According to HSE06, K2GaScO4 [P2/m] has a formation enthalpy of -2.27 eV/atom.
According to MACE-MPA-0 (machine-learned potential), Sr<sub>2</sub>TaNO<sub>3</sub> [Cmcm, #63] (-2.4% biaxial strain in the (010) plane) has an average volume per atom of 14.7 Å³ per atom.
According to QSGW, LaAuO<sub>2</sub> [R-3m, #166] has a calculated E<sub>g</sub> (direct) of 4.886 eV.
At the PBEsol level, ZrSi<sub>3</sub>CGe<sub>3</sub> [Amm2, #38] (remark: doubtful) shows a DOS near E<sub>F</sub> (about ±0.2 eV) of 0.384 states/eV per atom.
At the Stillinger-Weber (force field) level, HgZn<sub>2</sub>SeTe<sub>2</sub> [Imm2, #44] shows a bulk elastic modulus of 54 GPa.
According to rVV10, TiSnS<sub>3</sub>Te [P3m1, #156] (remark: without LO-TO splitting) has an ω<sub>max</sub>(Γ) of 326 cm⁻¹.
According to PBEsol, RbLuRuH<sub>6</sub> [F-43m, #216] (remark: doubtful: the cell is unstable against strain in DFT) has an elastic stiffness coefficient c<sub>11</sub> of 112.0 GPa, an elastic stiffness coefficient c<sub>12</sub> of 34.04 GPa and an elastic stiffness coefficient c<sub>44</sub> of -209.8 GPa.
At the r²SCAN level, CaZnAgGa [F-43m] shows a DOS near E<sub>F</sub> (about ±0.2 eV) of 0.380 states/eV per atom, a Fermi velocity averaged over the Fermi surface of 7.969 10⁵ m/s, an isotropically averaged Drude plasma energy of 5.786 eV and an orientation-averaged ρλ product of 12.74 10⁻¹⁶ Ω m².
According to SevenNet-l3i5 (machine-learned potential), LaTlSSe [P-6m2] (remark: without LO-TO splitting) has an ω<sub>max</sub>(Γ) of 226 cm⁻¹.
According to r²SCAN, Mg6Zn2N [Fm-3m] has a DOS near E<sub>F</sub> (about ±0.2 eV) of 0.314 states/eV per atom.
At the rev-vdW-DF2 level, 1T-SnSe<sub>2</sub> [P-3m1, #164] (+1.5% biaxial strain in the (0001) plane) shows an average volume per atom of 26.6 Å³ per atom. As measured, unstrained SnSe2 (P-3m1) has a volume of 25.64 Å³/atom (diffraction).
According to HISS, Ag<sub>2</sub>ZnSiSTe<sub>3</sub> [Cm, #8] has an electron effective mass m* of 0.17 mₑ.
According to LDA, Zn<sub>2</sub>SiGeN<sub>4</sub> [Pc, #7] (remark: doubtful: it includes the strain energy of another functional's geometry) has a formation enthalpy of -0.86 eV/atom.
At the r²SCAN level, PbCd<sub>2</sub>SeTe<sub>2</sub> [Cm, #8] (+1.5% uniaxial strain along [010], other dimensions held) (remark: without LO-TO splitting) shows an ω<sub>max</sub>(Γ) of 176 cm⁻¹.
At the r²SCAN level, In2Ga5AlN8 [P3m1] shows a theoretical density of 6.073 g cm⁻³, a mean nearest-neighbour (NN) spacing of 1.965 Å, a cell parameter a of 3.256 Å, a c-axis length of 21.36 Å and an average distance from the N site to its 4 nearest neighbors of 1.999 Å.
According to HSE06, Co<sub>3</sub>Si [Pm-3m, #221] (+0.75% biaxial strain in the (111) plane) has an average volume per atom of 11.7 Å³ per atom.
According to PBEsol, Ba<sub>3</sub>P<sub>2</sub>O<sub>2</sub>Se<sub>6</sub> [P-3m1, #164] has a bulk elastic modulus of 32 GPa.
According to LDA, Ca<sub>2</sub>SiO<sub>4</sub> [P2<sub>1</sub>/m, #11] (remark: doubtful) has an electron effective mass m* of 0.47 mₑ.
According to r²SCAN, Mn3ReGa4Si4 [I4mm] has an electron effective mass m* of 0.93 mₑ.
According to PBEsol, CaSn<sub>2</sub>Te<sub>3</sub> [Immm, #71] (remark: doubtful) has a mean clamped-ion dielectric constant of 24.86, an average lattice thermal conductivity at 300 K of 2.371 W/m-K, a κ<sub>l</sub>,avg (300 K, no isotope scattering) of 2.401 W/m-K and a zero-frequency electronic refractive index (directional average) of 4.986.
According to r²SCAN, TiNbNi2Zn2 [P-3m1] (at 20 GPa) has an average volume per atom of 12.1 Å³ per atom.
At the WC level, K2Na2OSe [P4mm] shows a calculated electronic band gap of 1.77 eV.
At the rMS-RPBEl level, AgPdO2 [Pmmm] shows a DOS near E<sub>F</sub> (about ±0.2 eV) of 0.404 states/eV per atom and a Fermi velocity averaged over the Fermi surface of 3.374 10⁵ m/s.
According to r²SCAN, NiAgCu2 [I-4m2] has an intrinsic resistivity at 300 K of 3.0 micro-ohm cm.
At the DD-r²SCANH+SOC level, HgZnSi<sub>2</sub>P<sub>4</sub> [I-4, #82] shows a calculated E<sub>g</sub> (direct) of 2.268 eV.
According to LDA, InB<sub>5</sub>P<sub>6</sub> [R3, #146] has a formation enthalpy of -0.19 eV/atom.
According to r²SCAN, HgBe<sub>3</sub>STe<sub>3</sub> [Amm2, #38] has an electron effective mass m* of 0.15 mₑ.
At the r²SCAN level, Ag<sub>2</sub>Cu<sub>5</sub> [I4/mmm, #139] shows a lowest zone-centre optic mode frequency (negative when imaginary) of 70.43 cm⁻¹.
At the HSE06+D3 level, TiAs2S6 [R3] (+0.75% biaxial strain in the (0001) plane) shows a calculated E<sub>g</sub> (direct) of 2.365 eV, a total energy per atom referenced to zero strain of 0.470 meV atom⁻¹ and an average in-plane normal stress (+ tensile, − compressive) of 0.646 GPa.
At the PBEsol level, Co<sub>4</sub>FeNi<sub>3</sub> [Im-3m, #229] shows a DOS near E<sub>F</sub> (about ±0.2 eV) of 1.625 states/eV per atom, a spin polarization around the Fermi energy of -79.11 % and a largest on-site spin moment of 2.664 Bohr magnetons.
According to HSE06, RbCdGaBr6 [P312] has a calculated E<sub>g</sub> (direct) of 3.663 eV.
At the PBEsol level, InAl3N2As2 [P3m1] (+1.2% shear strain between [1-100] and [11-20]) (remark: without LO-TO splitting) shows an ω<sub>max</sub>(Γ) of 666 cm⁻¹.